Simulation summary

Crystal & Symmetry & System & experiment & Theory & Remark & Atomic volume [Å^3/atom] \\
\hline
Ti3GeO8 & Cm & - & - & rigid-ion Morse (force field) & - & 11 \\
hexagonal BaS$_3$Ti & P6$_3$/mmc & - & volume = 22.92 Å³/atom (diffraction) & DFT (r2SCAN) & - & 23 \\
epsilon-In$_2$S$_3$ & - & biaxially strained by +3% in the (11$\bar{2}$0) plane & unstrained In2S3 (R-3c): volume = 21.83 Å³/atom (diffraction) & DFT-PBEsol & - & 23 \\
GaAlN2 & R3m & +1% biaxial strain in the (0001) plane & - & DFT-PBE & - & 11 \\
ordered FeS$_{0.5}$Se$_{0.5}$ & P4mm & - & - & r2SCAN+rVV10 & doubtful & 17 \\
CdO$_2$SeSn & P4/mmm & - & - & DFT-PBEsol & - & 17 \\
AsGaInSb & P3m1 & - & - & DFT-PBE & - & 30 \\
Cu2HfWO6 & R-3 & - & - & PET-MAD-S 1.6 (machine-learned potential) & - & 11 \\
CW & P6$_3$mc & - & CW (P-6m2): volume = 10.38 Å³/atom (300 K, diffraction) & WC & - & 12 \\
CSi$_7$ & P$\bar{4}$3m & - & - & GFN1-xTB (tight binding) & - & 19 \\
AlLa$_2$O$_6$Sc & P$\bar{6}$m2 & - & - & MACE-MPA-0 (machine-learned potential) & - & 15 \\
ordered In$_{0.5}$Ga$_{0.5}$N & P$\bar{4}$m2 & - & - & PBE+D4 & - & 13 \\
TiTaVSi6 & P2 & +3% uniaxial strain along [010] & - & DFT-PBEsol & - & 14 \\
Al$_3$Ga$_2$InP$_6$ & P31m & - & - & LAK & - & 22 \\
AlB$_3$N$_4$ & Pmm2 & - & - & CHGNet 0.3.0+D3(BJ) (machine-learned potential) & - & 10 \\
Ni3Sn & Fm-3m & - & volume = 13.37 Å³/atom (diffraction) & SCAN & - & 12 \\